LaPdAuAg (space group R3m), (11-20) surface, 11.5 Å film | r2SCAN meta-GGA | mean density of states in a window of roughly ±0.2 eV centred on EF: 0.410 states/eV per atom
SiS₂ (silicon disulfide) (space group Pna2₁), (100) face, t_film = 11.7 Å | r2SCAN meta-GGA | EA: 4.89 eV
YbCdSn (space group P-62m), (10-10) surface, 6.5 Å film | r2SCAN meta-GGA | average nearest-neighbor distance: 3.002 Å | height difference between the highest and lowest nuclei in the film: 5.296 Å | closest atom–atom distance: 2.888 Å
delafossite silver aluminate (space group R3̄m), yttrium atom occupying a silver lattice site, with 14.3% yttrium | vdW-DF3-opt2 | calculated maximum gap around the Fermi energy: 1.381 eV | calculated gap between the highest occupied and lowest unoccupied levels: 0.000 eV; vs expt.: undoped AgAlO2 (3-layer polytype, R-3m): band gap 3.2 eV (powder, diffuse reflectance)